r2SCAN-L gives Sc5SeS4 [Immm] (-0.5% uniaxial strain along [100]) a near-Fermi-level density of states (DOS, window half-width ≈ 0.2 eV) of 0.584 states/eV per atom. HSE06+D3 predicts that Sc2Mg2S3Te2 [P-3m1, No. 164] (cell parameters taken from Mg2Al2S3Te2) has an avg. NN distance rNN of 2.513 Å and a mean first-shell distance ⟨R⟩ for the Sc site of 2.324 Å. GGA-PBEsol predicts that Ag7Nb [Fm-3m, No. 225] has a cell volume per atom of 16.9 A^3/atom. GGA-PBEsol gives CoMnB2 [Pmc21, No. 26] (under 4 GPa) a cell volume per atom of 7.7 A^3/atom. BEEF-vdW gives RuNi2Pt12 [I4/m, No. 87] a magnetic moment of 0.24 μB/atom. PET-OMAD-S (machine-learned potential) gives PbCdSnSe3 [P3m1] a lowest optical phonon frequency at Γ (imaginary shown as negative) of 51.63 1/cm. In the lab, unstrained TiGe2 (Fddd) shows a volume of 15.97 Å³/atom (diffraction). SevenNet-0 (machine-learned potential) predicts that TiSi2-type TiGe2 (uniaxial strain ∥ [100]: +1%) has a cell volume per atom of 16.2 A^3/atom. r2SCAN meta-GGA gives RuBaO3 [P21/m, No. 11] (cell parameters taken from SrRuO3) a shear modulus (VRH average) of 72.70 GPa, an aggregate Young's modulus Y (VRH) of 194.3 GPa, a ν (Hill average) of 0.336, a longitudinal wave speed cL in a polycrystal of 6.233 km s⁻¹ and a polycrystalline shear wave velocity of 3.095 km s⁻¹. HSE06+D3 gives C3Cl3N3 [C2/c, No. 15] (under 4 GPa) a calculated Eg of 4.91 eV. HSE06 hybrid DFT predicts that CrB-type ScSi (under 4 GPa) has a near-Fermi-level density of states (DOS, window half-width ≈ 0.2 eV) of 0.368 states/eV per atom and an average vF of 6.274 10⁵ m/s. PET-MAD-S 1.6 (machine-learned potential) predicts that Sc3InAlN5 [R3m] (at 4 GPa) has a cell volume per atom of 10.7 A^3/atom. PET-OMat-S (machine-learned potential) predicts that CoMn4Ta5 [P4/mmm, No. 123] has a cell volume per atom of 14.4 A^3/atom.